Computed values

Task: estimate the revPBE+D3(BJ) result for tetragonal Rb2PbSnCl6 (P4/mmm).
Answer: hole eff. mass (directional harmonic avg.) 0.138 m_0

Q: What does r²SCAN+rVV10 give for MnAsTe3 (C2/m) (on the lattice of MnPTe3)?
A: The average DOS within approximately ±0.2 eV of the Fermi level is 0.322 states/eV per atom and the maximum site-projected spin moment is 3.330 μB.

Task: estimate the DFT-PBEsol result for tetragonal Ti2MoRu3 (P4/mmm).
Answer: ρ_0 × λ (∥ c) 15.71 10⁻¹⁶ Ω m²

Q: What does PBE+D3(BJ) give for GaAl2PN4 (Pmm2) (on the lattice of GaAl2BN4)?
A: The mean nearest-neighbour distance is 1.724 Å and the average P-site bond length (first coordination sphere) is 1.688 Å.

Task: estimate the PET-OMAD-S (machine-learned potential) result for LiCaAgAl (F-43m) (at 2.5 GPa).
Answer: softest optical mode frequency at q = 0 (negative if unstable) 124.2 cm-1

Q: What does PET-MAD-S 1.6 (machine-learned potential) give for W3Ge2Si4 (Fmm2)?
A: The atomic volume is 13.9 Å³/atom.

Task: estimate the DFT (r2SCAN) result for InAlGa2O6 (Cm) (remark: doubtful).
Answer: atomic volume 11.2 Å³/atom

Task: estimate the rigid-ion Morse (force field) result for trigonal ordered Mg0.25Zn0.75O (P3m1) (+1% biaxial strain parallel to (0001)).
Answer: atomic volume 11.8 Å³/atom

Q: What does DFT-PBEsol give for monoclinic Ni3Cd3Se4 (Pm) (fixed Ni3Cd3Te4 cell)?
A: The average DOS within approximately ±0.2 eV of the Fermi level is 0.591 states/eV per atom.

Task: estimate the DFT-PBEsol result for rhombohedral ordered RuGe0.25Si0.75 (R3) (under biaxial strain of +2% in the (0001) plane, other dimensions fixed).
Answer: mean nearest-neighbour distance 2.412 Å, d_min(Si–first shell) 2.409 Å and largest Si–ligand distance in the first coordination shell 3.003 Å

Task: estimate the DFT-PBEsol result for hexagonal TiMoSe2Te2 (P-6m2) (fixed WMoSe2Te2 cell).
Answer: theoretical VBM–CBM gap 0.00 eV

Q: What does revPBE give for GeSi5N8 (I-4)?
A: The formation energy from the elements is -0.78 eV/atom.

Q: What does DFT-PBEsol give for rutile GeO2 (P42/mnm) (+0.75% uniaxial strain along [001])?
A: The atomic volume is 9.4 Å³/atom.
In experiments on unstrained GeO2 (P42/mnm), the volume is 9.23 Å³/atom (diffraction).

Q: What does DFT (LDA) give for BaZrO3 (P4mm) (on the lattice of PbZrO3)?
A: The theoretical smallest valence-to-conduction band gap at the same k-point is 3.256 eV.
Measurements on unstrained BaZrO3 (cubic perovskite, Pm-3m) find a smallest direct gap of 4.86 eV (UV-visible transmittance).

Task: estimate the DFT (LDA) result for rhombohedral ScSb3STe5 (R3m).
Answer: hole eff. mass (directional harmonic avg.) 0.144 m_0

Q: What does PET-OMat-S (machine-learned potential) give for hexagonal Li4CuAsF3 (P6/mmm) ([0001] axis strained uniaxially by +0.75%)?
A: The energy relative to the unstrained structure is 0.196 meV per atom and the tension-positive uniaxial stress is 0.626 GPa.

Q: What does PET-OMAD-S (machine-learned potential) give for lonsdaleite Si (under biaxial strain of +1% in the (10-10) plane, other dimensions fixed) (remark: without LO-TO splitting)?
A: The ω_max(Γ) is 490 cm-1.
Experimentally, unstrained Si (4-layer polytype, P63/mmc) has a highest zone-centre phonon of 516 cm⁻¹ (powder, Raman at room temperature).

Task: estimate the LAK result for hexagonal HfRu3AlN3 (P-6m2) (fixed HfTi3AlN3 cell).
Answer: average DOS within approximately ±0.4 eV of the Fermi level 0.491 states/eV per atom

Q: What does DFT-PBE give for wurtzite GaN (under biaxial strain of +2.4% in the (11-20) plane, other dimensions fixed)?
A: The energy relative to the unstrained structure is 16.39 meV per atom and the mean biaxial stress (tension positive) is 9.009 GPa.

Q: What does MACE-MPA-0 (machine-learned potential) give for tetragonal ordered RbTa0.5Nb0.5O3 (P4/mmm) (remark: without LO-TO splitting)?
A: The ω_max(Γ) is 766 cm-1.

Q: What does DFT (r2SCAN) give for hexagonal VSe (P63/mmc) (fixed VP cell)?
A: The average DOS within approximately ±0.2 eV of the Fermi level is 0.660 states/eV per atom.

Task: estimate the AM05 result for Fe4Se3Te (Pmm2).
Answer: magnetization M 0.93 Bohr magnetons per atom

Task: estimate the DFT (LDA) result for orthorhombic ZnSiN2 (-3% [001] uniaxial strain, lateral dimensions fixed).
Answer: CBM effective mass 0.38 m_0

Q: What does DFT (r2SCAN) give for wurtzite AlN (P63mc) (+1.2% biaxial strain parallel to (0001)) (remark: without LO-TO splitting)?
A: The ω_max(Γ) is 730 cm-1.
When AlN (F-43m) is measured, the highest zone-centre phonon is 646 cm⁻¹ (film, infrared spectroscopic ellipsometry).

Q: What does DFT-PBEsol give for monoclinic Sc2GaAl3N6 (Cm) ([001] axis strained uniaxially by +1%)?
A: The theoretical smallest valence-to-conduction band gap at the same k-point is 3.118 eV.

Q: What does DFT-PBEsol give for tetragonal LaFePS (P4/nmm)?
A: The formation energy from the elements is -1.18 eV/atom.

Q: What does DFT-PBE give for Nb2AsP (Imm2) (+1% biaxial strain in the (001) plane)?
A: The length of lattice vector a is 3.419 Å, the unit-cell edge length b is 3.467 Å, the lattice constant c is 11.49 Å, the mass density is 7.110 g/cm3, the mean nearest-neighbour distance is 2.577 Å and the d_min(Nb–first shell) is 2.545 Å.

Q: What does DFT-PBE give for fcc Ir (under biaxial strain of +1.5% in the (111) plane, other dimensions fixed)?
A: The average DOS within approximately ±0.2 eV of the Fermi level is 1.002 states/eV per atom, the mean Fermi velocity ⟨v_F⟩ is 7.379 10⁵ m/s, the energy relative to the unstrained structure is 16.32 meV per atom and the mean biaxial stress (tension positive) is 11.61 GPa.

Task: estimate the DFT-PBEsol result for Sb4Ga3BN8 (Pm) (remark: doubtful: it includes the strain energy of another functional's geometry).
Answer: formation energy from the elements 0.01 eV/atom

Q: What does DFT (r2SCAN) give for fluorite-type CoSi2 (at p = 15 GPa)?
A: The softest optical mode frequency at q = 0 (negative if unstable) is 386.3 cm-1.

Task: estimate the DFT-PBE result for monoclinic ZnV2O6 (C2/m).
Answer: Zn-site bond length averaged over the 6 nearest neighbours 2.161 Å

Task: estimate the DFT (r2SCAN) result for ZrCuSiAs-type LaMnAsO (at p = 4 GPa).
Answer: atomic volume 18.3 Å³/atom